DFT results

At the r2SCAN+rVV10 level, orthorhombic BaV2O6 (space group Pbam, no. 55) shows a formation energy of -2.83 eV/atom. Experiment gives BaV2O6 (C222) a formation enthalpy of -2280 kJ/mol (298 K, thermochemical tables).